Formula, Space group, System, expt., Functional, Remark, Result
LaSbS2Br2, P2_1/c, -, volume = 28.48 Å³/atom (diffraction), GGA-PBEsol, -, volume 27.3 Å³/atom
L12 FePt3, Pm-3m, -, "ordered moment = 3.3 μB (Cu3Au type, for Fe, atomically ordered, neutron diffraction)", r2SCAN+rVV10, -, spin moment at the Fe site 3.60 μ_B; spin moment at the Pt site 0.16 μ_B
K2NiF4-type Sr2RuO4, -, -, "shear modulus = 66.8 GPa (a Voigt average, at room temperature, from the elastic constants, on a single crystal), C11 = 232 GPa (single crystal, 300 K, resonant ultrasound spectroscopy), C12 = 106 GPa (single crystal, 300 K, resonant ultrasound spectroscopy), C13 = 85 GPa (tetragonal layered perovskite, single crystal, 4 K, resonant ultrasound spectroscopy), C33 = 257.2 GPa (tetragonal layered perovskite, single crystal, 4 K, resonant ultrasound spectroscopy)", r2SCAN meta-GGA, -, isotropic modulus of rigidity 77.5 GPa; isotropic Young's modulus 198 GPa; C11 308 GPa; C12 61.6 GPa; C13 80.5 GPa; C33 255 GPa
BaFeF4, Cmc2_1, -, "a = 4.24, b = 14.873, c = 5.834 Å (diffraction, on the paper's own axes)", HSE06 hybrid DFT, -, a 4.269 Å; b 15.071 Å; cell parameter along the c axis 5.802 Å
spinel MnV2O4, -, -, -, DFT-LDA, -, isotropic modulus of rigidity 18.9 GPa; isotropic Young's modulus 55.2 GPa; effective isotropic Poisson ratio 0.457
BaCuSF, P4/nmm, -, -, BEEF-vdW, -, volume 19.8 Å³/atom
monoclinic Ga2S3, Cc, -, "highest zone-centre phonon = 407 cm⁻¹ (powder, Raman scattering)", PBE0, without LO-TO splitting, highest optical phonon frequency at Γ 411 cm-1
Ni3V2O8, Cmce, -, -, r2SCAN0, -, C33 256 GPa; C44 69.8 GPa; C66 74.9 GPa
trigonal CsNO3, -, -, volume = 17.70 Å³/atom (diffraction), vdW-DF3-opt2, -, volume 17.0 Å³/atom
Nb2AlC MAX phase, P6_3/mmc, -, -, BEEF-vdW, "the same as without the splitting, since it is a metal in BEEF-vdW", highest Γ-point phonon frequency including LO-TO splitting 627 cm-1
Na2Mg(CO3)2, R-3, single point on the r2SCAN geometry, volume = 10.52 Å³/atom (diffraction), AFQMC, "in a supercell of 11 atoms, carried to the infinite crystal by the RPA", volume 10.4 Å³/atom
Magnéli phase V5O9, P-1, -, volume = 10.00 Å³/atom (diffraction), BLYP, -, volume 10.5 Å³/atom
CrSb2, Pnnm, -, CrSb2 (I4/mcm): saturation moment per atom = 0.4 μB (saturation moment), HSE06+D3, D3 may have made this false; in its own antiferromagnetic order, net magnetic moment μ 0.00 μ_B/atom
cubic SiP2, -, -, volume = 15.36 Å³/atom (diffraction), HSEsol, -, volume 15.1 Å³/atom
beta-pyrochlore RbOs2O6, -, -, a = 10.114 Å (β-pyrochlore), r2SCAN0, -, a 10.056 Å
Fe2SiO4, Pnma, -, "a = 10.488, b = 6.094, c = 4.822 Å (diffraction, on the paper's own axes)", MS2, -, a 9.939 Å; b 5.753 Å; cell parameter along the c axis 4.601 Å